First-principles data

[PBE] chalcopyrite magnesium silicon nitride, +2.25% equibiaxial strain in (001), other strain components zero (remark: without LO-TO splitting): highest phonon wavenumber at q = 0 (without LO–TO splitting) = 814 1/cm; vs experiment: unstrained MgSiN2 (wurtzite-derived orthorhombic, Pna21): highest zone-centre phonon 1026 cm⁻¹ (powder, Raman)
[GFN1-xTB (tight binding)] In5P4As (space group Cm) (remark: without LO-TO splitting): highest phonon wavenumber at q = 0 (without LO–TO splitting) = 345 1/cm
[PET-OMat-S (machine-learned potential)] Ga₂NP (space group P3m1), same cell size and shape as Al₂NP (remark: without LO-TO splitting): highest phonon wavenumber at q = 0 (without LO–TO splitting) = 570 1/cm
[PET-OMat-S (machine-learned potential)] ordered Ge₂.₅Si₀.₅N₄ (space group I4̄) (remark: without LO-TO splitting): highest phonon wavenumber at q = 0 (without LO–TO splitting) = 841 1/cm
[MACE-MPA-0 (machine-learned potential)] SnSb₇ (space group R3m) (remark: without LO-TO splitting): highest phonon wavenumber at q = 0 (without LO–TO splitting) = 157 1/cm
[PBE] sulvanite-type Cu3TaS4 (space group P-43m) (remark: without LO-TO splitting): highest phonon wavenumber at q = 0 (without LO–TO splitting) = 409 1/cm; vs experiment: Cu3TaS4 (P-43m): highest zone-centre phonon 413 cm⁻¹ (nanostructure, Raman)
[MACE-MPA-0 (machine-learned potential)] ZrNbMoN3 (space group P21/m) (remark: doubtful: it relaxed to a cell whose proportions differ from the given one's by over 8%; without LO-TO splitting): highest phonon wavenumber at q = 0 (without LO–TO splitting) = 616 1/cm
[r2SCAN] fluorite-type LuH2 (space group Fm-3m), +1% biaxial strain in the (111) plane (remark: without LO-TO splitting): highest phonon wavenumber at q = 0 (without LO–TO splitting) = 1216 1/cm; vs experiment: unstrained LuH2 (Fm-3m): highest zone-centre phonon 1200 cm⁻¹ (powder, Raman spectroscopy)